As measured, BaCd2As2 (P-3m1) has a band gap of 0.73 eV (powder, photoluminescence). With DFT-HSE06, we obtain for CaAl2Si2-type BaCd₂As₂ a calculated band gap Eg of 0.80 eV.
With HSE06@PBE, we obtain for ordered Mg₀.₅Cd₀.₅Te₀.₇₅Se₀.₂₅ [C2] a calculated band gap Eg of 2.21 eV.
With DFT-PBEsol, we obtain for ordered Ga₀.₅Al₀.₅Sb [P3m1] a calculated band gap Eg of 0.20 eV.
With LAK, we obtain for LaMg₂Ge₂ [P3̄m1] (at the lattice parameters of LaAl₂Ge₂) a calculated band gap Eg of 0.00 eV.
Calculations on Ta₂ReRu [Fm3̄m] with MS2 yield a calculated band gap Eg of 0.00 eV.
Measurements on unstrained ZrN (NaCl type, Fm-3m) find a band gap of 0 eV (a metal, no gap). With DFT-PBE, we obtain for cubic ZrN ((001) plane strained biaxially by -3%) a calculated band gap Eg of 0.00 eV.
With DFT-PBEsol, we obtain for HgSTe₄ [Pmmn] (1.5 GPa) a calculated band gap Eg of 0.00 eV.
When LiTaO3 (R3c) is measured, the band gap is 4.7 eV. Calculations on LiTaO₃ [Cmcm] with HSE06@PBE yield a calculated band gap Eg of 5.57 eV.
Calculations on BaAuBi [P63/mmc] with PBEsol+D3(BJ) yield a calculated band gap Eg of 0.00 eV.
When Ga3P2Sb (alloy, F-43m) is measured, the band gap is 1.7 eV (film, spectroscopic ellipsometry). With DFT-r2SCAN, we obtain for Ga₃P₂Sb [P3m1] (remark: doubtful: the gap is so narrow that the bands may be crossed or inverted) a calculated band gap Eg of 0.11 eV.
Calculations on alpha-CdSO₄ with DFT-PBE yield a calculated band gap Eg of 3.01 eV.
With HSE06@PBE, we obtain for RbNaHI [P4mm] a calculated band gap Eg of 4.26 eV.
With DFT-PBE, we obtain for BaYAs [I4/mmm] ((110) plane strained biaxially by -2%) a calculated band gap Eg of 0.00 eV.
With DFT (LDA), we obtain for LiRuIn₂ [Fm3̄m] ((110) plane strained biaxially by +1.5%) a calculated band gap Eg of 0.00 eV.
With DFT (LDA), we obtain for ordered Na₀.₅Li₀.₅TaSe₃ [R3] a calculated band gap Eg of 0.34 eV.
Calculations on ScCu₂ [I4/mmm] (15 GPa) with DFT (LDA) yield a calculated band gap Eg of 0.00 eV.